First-principles data

Q: What does MACE-MPA-0 (machine-learned potential) give for CdAl2S2O2 (space group Imma)?
A: The E_f is -1.61 eV atom⁻¹.

Task: estimate the LDA result for ordered Hf0.5Ti0.5TaO4 (space group I4/mmm).
Answer: maximum local spin moment 0.817 μ_B

Task: estimate the PET-OMAD-S (machine-learned potential) result for HfZrNbN3 (space group Imm2).
Answer: compression modulus 260 GPa

Task: estimate the HSE06 result for a neutral S interstitial in K2Sb2HfS6 (space group P-3) (33-atom cell).
Answer: theoretical widest band gap in the vicinity of the Fermi level 2.344 eV and theoretical HOMO-LUMO gap 2.344 eV

Q: What does PBEsol give for FeCoAs2 (space group Pmn21)?
A: The frequency of the lowest Γ-point optical mode (negative values denote imaginary frequencies) is 130.3 1/cm.

Q: What does Stillinger-Weber (force field) give for Zn5S4Se (space group Imm2)?
A: The volume per atom is 20.5 Å3/atom.

Q: What does PBE give for the (11-20) face of ordered Cd0.5Zn0.5O (space group P3m1) (3.4 Å film)?
A: The E_surf is 0.56 J m⁻².

Q: What does PBE give for the (010) face of ordered In0.5Ga0.5AlS3 (space group Cm) (3.7 Å film)?
A: The electron affinity (EA) is 3.82 eV.

Q: What does PBE give for the (11-20) face of Na6SbBi (space group P-6m2) (13.6 Å film) (remark: doubtful: the gap is so narrow that the bands may be crossed or inverted)?
A: The theoretical band gap Eg is 0.04 eV.

Q: What does PET-OMat-S (machine-learned potential) give for In2Ga3AlSb4As2 (space group Cm)?
A: The compression modulus is 44 GPa.

Q: What does PBEsol give for the (001) face of Au2Ni3Sn2 (space group C2/m) (15.1 Å film) (remark: doubtful: it includes the strain energy of another functional's geometry)?
A: The E_surf is 1.19 J m⁻².

Task: estimate the r2SCAN result for the (001) surface of B33 ZrNi (space group Cmcm) (8.1 Å film) (remark: doubtful: it includes the strain energy of another functional's geometry).
Answer: E_surf 2.05 J m⁻²

Q: What does PBEsol give for O incorporated on the N sublattice in δ′-NbN (1 in 18)?
A: The energy of substitution is -0.68 eV.

As measured, NbC (Fm-3m) has a work function of 4.02 eV (298 K).
Task: estimate the PBE result for the (001) face of rock-salt NbC (4.5 Å film).
Answer: E_vac − EF 3.32 eV

Experiment gives the (110) surface of InSb (F-43m) an ionisation energy of 4.77 eV (single crystal, (110) face, photoelectric threshold).
Q: What does PBE give for the (110) face of InSb (9.2 Å film)?
A: The ionization potential (IP) is 4.46 eV.

Task: estimate the LAK result for WGeSi (space group Cm) (remark: doubtful: it includes the strain energy of another functional's geometry).
Answer: E_f 0.03 eV atom⁻¹

Task: estimate the PBE result for Ru (space group Fm-3m).
Answer: N(E) within ~0.2 eV of EF 1.062 states/eV per atom and average Fermi velocity 6.913 10⁵ m/s

In the lab, Au (Fm-3m) shows a mean surface energy of 1.41 J/m² (at melting point, in vacuum, zero creep).
Task: estimate the revPBE result for the (001) face of body-centered cubic Au (14.9 Å film) (remark: doubtful: it includes the strain energy of another functional's geometry).
Answer: E_surf 0.82 J m⁻²

Task: estimate the PBE+D3(BJ) result for a two-dimensional (2D) nanosheet of VS2 (space group R-3m) (2 layers).
Answer: theoretical band gap Eg 0.00 eV

Task: estimate the MACE-MPA-0+D3(BJ) (machine-learned potential) result for ordered BiSbS1.5Te0.5Se (space group Pm).
Answer: compression modulus 37 GPa

Task: estimate the PBE+D3(BJ) result for the (010) face of BiSb3Se3Te3 (space group Cm) (6.3 Å film).
Answer: theoretical band gap Eg 0.00 eV

Experiment gives PbO (P4/nmm) a band gap of 1.94 eV (300 K, optical absorption).
Task: estimate the rev-vdW-DF2 result for PbO (space group Pmn21).
Answer: theoretical band gap Eg 1.71 eV

Experimentally, SiO2 (amorphous) has an ionisation energy of 9.4 eV.
Task: estimate the PBE+D3(BJ) result for the (0001) face of α-quartz SiO2 (space group P3221) (7.4 Å film).
Answer: ionization potential (IP) 8.45 eV

In the lab, MnSi (P213) shows a saturation moment per atom of 0.2 μB (below Curie temperature).
Q: What does PBE give for B20 MnSi?
A: The magnetic moment is 0.48 Bohr magnetons per atom.

Task: estimate the SevenNet-l3i5 (machine-learned potential) result for AlBP2 (space group P-4m2) (remark: doubtful: the cell and its end members may not have kept one structure).
Answer: ΔH_mix relative to BP (F-43m) and AlP (F-43m) 121.6 meV per atom

Q: What does r2SCAN+rVV10 give for a neutral Y vacancy in InYAl2N4 (space group P-42m) (32-atom cell)?
A: The net spin magnetisation per cell is 3 μ_B and the maximum local spin moment is 0.483 μ_B.

Q: What does PBE+D3(BJ) give for a two-dimensional (2D) nanosheet of As2Te3 (space group C2/m) (1 layer)?
A: The ionization potential (IP) is 4.72 eV.

Task: estimate the r2SCAN result for the (100) face of CsAuO (space group Cmcm) (5.8 Å film).
Answer: ionization potential (IP) 2.73 eV

Task: estimate the rev-vdW-DF2 result for a two-dimensional (2D) nanosheet of WS2 (space group P63/mmc) (1 layer).
Answer: electron band mass 0.31 m_e

Task: estimate the WC result for the (110) face of zinc-blende HgSe (space group F-43m) (13.1 Å film) (remark: doubtful: it includes the strain energy of another functional's geometry).
Answer: E_surf 0.25 J m⁻²

Experiment gives the (001) surface of Ir (Fm-3m) a work function of 5.67 eV (fcc, single crystal, (001) face).
Task: estimate the r2SCAN result for the (001) face of Ir (7.7 Å film).
Answer: E_vac − EF 5.68 eV

Q: What does PBE give for Si2CGe (space group P63mc)?
A: The unit-cell edge length a is 3.465 Å and the c lattice constant is 11.89 Å.